DFT results

| crystal | space group | system | theory | result | expt. |
|---|---|---|---|---|---|
| Ge3Si | P-4m2 | Ga substituting for Ge (next to 4 Ge), 1 in 24 | PBE | cell length a 4.018 Å; unit-cell edge length c 5.695 Å; mean dopant-site bond length (CN = 4) 2.467 Å; lattice volume change on a per-atom basis 0.051 % | - |
| L-SbOF | - | - | PBE+D3(BJ) | cell length a 8.725 Å; b 4.121 Å; unit-cell edge length c 5.485 Å | a = 8.873, b = 4.099, c = 5.483 Å (diffraction, on the paper's own axes) |
| ordered Hf0.5Zr0.5N | Pm | carbon on the nitrogen site (site 2 of 6), 8.33% C | r2SCAN | cell length a 5.596 Å; b 3.228 Å; unit-cell edge length c 7.911 Å; mean dopant-site bond length (CN = 6) 2.267 Å; lattice volume change on a per-atom basis 0.633 % | - |
| TiSrLiH6 | F-43m | cadmium on the lithium site, 1 in 4 | r2SCAN | cell length a 7.704 Å; mean dopant-site bond length (CN = 6) 1.961 Å; lattice volume change on a per-atom basis 2.616 % | - |
| ordered ZnTe0.5Se0.5 | P-4m2 | - | PBE | cell length a 4.219 Å; unit-cell edge length c 5.947 Å | - |
| TiSnS3Se | P3m1 | - | r2SCAN+D3(BJ) | cell length a 3.582 Å; unit-cell edge length c 23.83 Å | - |
| SnSi4C3Ge2 | Cm | - | PBEsol | cell length a 5.973 Å; b 3.449 Å; unit-cell edge length c 14.86 Å | - |
| SnC | P63mc | - | PBE | cell length a 3.595 Å; unit-cell edge length c 17.62 Å | - |
| ordered ZrSnS3.5Se0.5 | Cm | - | PBE | cell length a 12.98 Å; b 7.524 Å; unit-cell edge length c 7.388 Å | - |
| ordered Si0.375Ge0.625 | P3m1 | - | PBE | cell length a 3.986 Å; unit-cell edge length c 13.07 Å | - |
| alpha-Ge | - | - | PBE | cell length a 5.767 Å; mass per unit volume 5.029 g cm⁻³; mean nearest-neighbour distance 2.497 Å; average distance from Ge to its 4 nearest neighbors 2.497 Å | a = 5.65 Å (single crystal, 300 K), density = 5.323 g/cm³ (at STP) |
| MoNiP2 | P63/mmc | niobium on the molybdenum site, 1 in 8 | PBE | cell length a 3.355 Å; unit-cell edge length c 11.20 Å; mean dopant-site bond length (CN = 8) 2.578 Å; lattice volume change on a per-atom basis 0.571 % | - |
| TaScBa2O6 | P4/mmm | - | PBEsol | cell length a 4.081 Å; unit-cell edge length c 8.271 Å; mass per unit volume 7.192 g cm⁻³; mean nearest-neighbour distance 2.160 Å; average distance from Sc to its 6 nearest neighbors 2.090 Å | - |
| alpha-Si3N4 | - | antimony on the silicon site (site 2 of 2), 1 in 12 | PBEsol | cell length a 7.958 Å; unit-cell edge length c 5.656 Å; mean dopant-site bond length (CN = 4) 2.033 Å; lattice volume change on a per-atom basis 4.785 % | - |
| IrCo3 | P63/mmc | copper on the iridium site, 1 in 6 | PBE | cell length a 5.128 Å; unit-cell edge length c 4.116 Å; mean dopant-site bond length (CN = 12) 2.549 Å; lattice volume change on a per-atom basis -0.548 % | - |
| ordered In0.25Al0.75N | P3m1 | carbon on the nitrogen site (site 3 of 8), 4.17% C | PBEsol | cell length a 3.203 Å; unit-cell edge length c 21.04 Å; mean dopant-site bond length (CN = 4) 2.050 Å; lattice volume change on a per-atom basis 0.330 % | - |